formula	space group	case	method	remark	volume [Å³ per atom]	experiment
FeRu	Pm-3m	-	r2SCAN	not the ground state; doubtful	13	-
cubic perovskite SrVO3	-	(111) in-plane biaxial strain of -0.5%	SevenNet-0 (machine-learned potential)	-	12	unstrained SrVO3 (Pm-3m): volume 11.35 Å³/atom (diffraction)
Li2RhPtGa4	R-3m	-1% biaxial strain in the (0001) plane	PBE	-	14	-
LiC	Immm	(100) in-plane biaxial strain of -2.25%	PET-OMAD-S (machine-learned potential)	-	11	unstrained LiC (Immm): volume 11.99 Å³/atom (diffraction)
Na2LuAgI6	Fm-3m	-	PBEsol	-	40	-
NbPtS4	P2/m	-	PBE+D3(BJ)	-	19	-
antiferrodistortive SrTiO3	-	+1.5% [001] uniaxial strain	PET-OMat-S (machine-learned potential)	-	12	unstrained SrTiO3 (I4/mcm): volume 11.84 Å³/atom (diffraction)
TaMnGa2	Cmmm	-	PET-OMat-S (machine-learned potential)	-	16	-
InSb	-	(111) in-plane biaxial strain of +2%	PBE+D4	-	36	unstrained InSb (F-43m): volume 34.12 Å³/atom (diffraction)
LuNiTl4	Cmcm	-	PBE	-	26	-
LuMnNi4In2	R-3m	-	PET-OMat-S (machine-learned potential)	-	15	-
moissanite-6H (SiC)	-	+3% [0001] uniaxial strain	Tersoff (force field)	-	11	unstrained SiC (6-layer polytype, P63mc): volume 10.36 Å³/atom (diffraction)
CaSrTi2O6	Fm-3m	-	PBEsol	-	12	-
gamma-InSe	R3m	-	PET-MAD-S 1.6+D3(BJ) (machine-learned potential)	-	29	-
Fe4RhCo3	P4/mmm	-	PBEsol	-	12	-
TaMo3N4	C2/m	-	r2SCAN	-	10	-
LaSc2N3	P-3m1	-	r2SCAN	-	14	-
ordered CdSe0.5Te0.5	R3m	-	r2SCAN	-	32	-
cubic SnHfO3	-	-	MACE-MPA-0 (machine-learned potential)	-	14	-
triclinic CaGe2O5	-	-	rigid-ion Morse (force field)	doubtful	12	volume 11.35 Å³/atom (diffraction)
NbNO	I4_1md	at 4 GPa	PET-OMAD-S (machine-learned potential)	-	13	NbNO (P21/c) at ambient pressure: volume 10.65 Å³/atom (diffraction)
BaFeF4	Cmc21	spins alternating (001) planes	PBE	-	16	BaFeF4 (Cmc21): volume 15.33 Å³/atom (diffraction)
Cu2Al2SSe3	C2	-	PET-OMAD-S (machine-learned potential)	-	20	-
β-Mo2N	-	(001) in-plane biaxial strain of -1%	PBEsol	-	12	unstrained Mo2N (I41/amd): volume 11.76 Å³/atom (diffraction)